When Ga4 K2 O7 (C2221) is calculated with PBE0 (remark: without LO-TO splitting), the highest-frequency Γ mode without LO–TO splitting is 871 cm⁻¹.
When PbTeO3 (P41) is calculated with r2SCANh (remark: without LO-TO splitting), the highest-frequency Γ mode without LO–TO splitting is 767 cm⁻¹.
We ran r2SCANh on CdZnTe2 (I-42d) (remark: without LO-TO splitting) and found that its highest-frequency Γ mode without LO–TO splitting is 176 cm⁻¹.
When ZnV2O6 (Pbcn) is calculated with r2SCAN+U (remark: without LO-TO splitting), the highest-frequency Γ mode without LO–TO splitting is 931 cm⁻¹. When ZnV2O6 (C2/m) is measured, the highest zone-centre phonon is 914 cm⁻¹ (powder, Raman).
We ran DFT (r2SCAN) on β-VTeO4 (P21/c) (remark: without LO-TO splitting) and found that its highest-frequency Γ mode without LO–TO splitting is 941 cm⁻¹.
When Ba4 Hf3 O10 (I4/mmm) is calculated with DFT (r2SCAN) (remark: without LO-TO splitting), the highest-frequency Γ mode without LO–TO splitting is 710 cm⁻¹.
We ran r2SCAN+U on Mg2 Mn1 O5 Ti1 (Ima2) (remark: without LO-TO splitting) and found that its highest-frequency Γ mode without LO–TO splitting is 804 cm⁻¹.
We ran r2SCANh on Sr6CaHf(BO3)6 (R-3) (remark: without LO-TO splitting) and found that its highest-frequency Γ mode without LO–TO splitting is 1367 cm⁻¹.
When BaO2 (Pa-3) is calculated with DFT (r2SCAN) (remark: without LO-TO splitting), the highest-frequency Γ mode without LO–TO splitting is 873 cm⁻¹. When BaO2 (I4/mmm) is measured, the highest zone-centre phonon is 843 cm⁻¹ (powder, Raman).
We ran DFT (r2SCAN) on AgAlSiO4 (R3c) (remark: without LO-TO splitting) and found that its highest-frequency Γ mode without LO–TO splitting is 1124 cm⁻¹.
We ran DFT (r2SCAN) on hafnium oxysulfide (HfOS) (P213) (remark: without LO-TO splitting) and found that its highest-frequency Γ mode without LO–TO splitting is 599 cm⁻¹.
When Dy2(SeO4)3 (Pbcn) is calculated with hybrid DFT (HSE06) (remark: without LO-TO splitting), the highest-frequency Γ mode without LO–TO splitting is 1040 cm⁻¹.